Computed values

compound  symmetry  system  functional  remark  maximum zone-center phonon frequency (no LO-TO splitting) [cm-1]  measured
alpha-AlH3  -  at 4.5 GPa  PBE  without LO-TO splitting  2006  -
KZnWNbO6  #216  -  PET-OMat-S (machine-learned potential)  without LO-TO splitting  683  -
hexagonal LaCl3  #176  -  PBEsol  without LO-TO splitting  251  highest zone-centre phonon = 217 cm⁻¹ (Raman scattering)
Au3Li  Pm-3m  -  optB88-vdW  without LO-TO splitting  250  -
rock-salt CaSe  #225  -  LDA  without LO-TO splitting  191  highest zone-centre phonon = 168 cm⁻¹ (single crystal, infrared reflection)
hcp Au  P63/mmc  -1.6% biaxial strain in the (11-20) plane  PET-OMat-S (machine-learned potential)  without LO-TO splitting  140  -
Ba2NbTiO6  #123  shear strain of +2.25% between the [100] and [001] directions  PET-OMat-S (machine-learned potential)  without LO-TO splitting  611  -
SnGePb4  #156  -  PBE  without LO-TO splitting  158  -